First-principles data

A15 IrTi₃ (#223), +2% strain applied along the [001] axis | r²SCAN+SOC | volume: 15.6 Å³/atom; vs measured: unstrained IrTi3 (Pm-3n): volume 15.71 Å³/atom (diffraction)
tetragonal CoIrOs₄Si₂ (#115) | LDA | volume: 12.8 Å³/atom
monoclinic Hg₄ZnMgTe₆ (#8) | PET-OMat-S+D3(BJ) (machine-learned potential) | volume: 33.5 Å³/atom
inverse spinel TiMg₂O₄ (#74), biaxial ε_∥ = +3%, (010) plane | PBEsol | volume: 11.2 Å³/atom
rhombohedral CuK₄Cl₅ (#160) | r2SCAN | volume: 36.2 Å³/atom
Sr2Zn2As3 (C2/m) | SevenNet-l3i5 (machine-learned potential) | volume: 24.6 Å³/atom; vs measured: volume 23.86 Å³/atom (173 K, diffraction)
triclinic C₇H₁₀NO₅P (#2), at p = 2 GPa | r²SCAN+D3(BJ) | volume: 8.1 Å³/atom; vs measured: C7H10NO5P (P-1) at ambient pressure: volume 9.23 Å³/atom (100 K, diffraction)
HfZrSe10 (Amm2), -1.2% biaxial strain in the (001) plane | rVV10 | volume: 26.5 Å³/atom
rhombohedral TiCaBr₆ (#148) | PBEsol | volume: 28.8 Å³/atom
orthorhombic Pd₅Hf (#65) | PBEsol | volume: 15.2 Å³/atom
Y6ScGaN8 (P2/m) | MACE-MPA-0 (machine-learned potential) | volume: 13.8 Å³/atom
orthorhombic ZnGeN₂ (#33), +1% strain applied along the [001] axis | r2SCAN | volume: 11.5 Å³/atom; vs measured: unstrained ZnGeN2 (Pna21): volume 11.40 Å³/atom (diffraction)
Hf4ZrTi3O4 (Cm), +0.8% biaxial strain in the (010) plane | r2SCAN | volume: 14.4 Å³/atom
Hf4C2AsS (P-6m2), -1% uniaxial strain along [0001] | PBEsol | volume: 14.9 Å³/atom
GaAl2C (P63/mmc) | r2SCAN | volume: 13.3 Å³/atom
cubic Cu₃Mo (#225) | PET-OMAD-S (machine-learned potential) | volume: 12.4 Å³/atom
tetragonal AuRhTa (#107), biaxial ε_∥ = -2.4%, (001) plane | PBEsol | volume: 15.6 Å³/atom
WRu8 (I4/mmm) | PET-OMAD-S (machine-learned potential) | volume: 13.6 Å³/atom
rhombohedral ordered AlP₀.₅As₀.₅ (#160) | r2SCAN | volume: 21.6 Å³/atom
orthorhombic SnPb₃S₄ (#65), at p = 3 GPa | r2SCAN | volume: 24.9 Å³/atom
rhombohedral Ni₃IrZr₂ (#166) | PBEsol | volume: 14.2 Å³/atom
monoclinic Ni₄Ru₂WNbSi₁₀ (#5), at p = 3 GPa | PBEsol | volume: 14.0 Å³/atom
monoclinic PtSn₄S₁₀ (#12) | r²SCAN+rVV10 | volume: 22.3 Å³/atom
tetragonal PbAlBa₂S₆ (#123) | r2SCAN | volume: 25.3 Å³/atom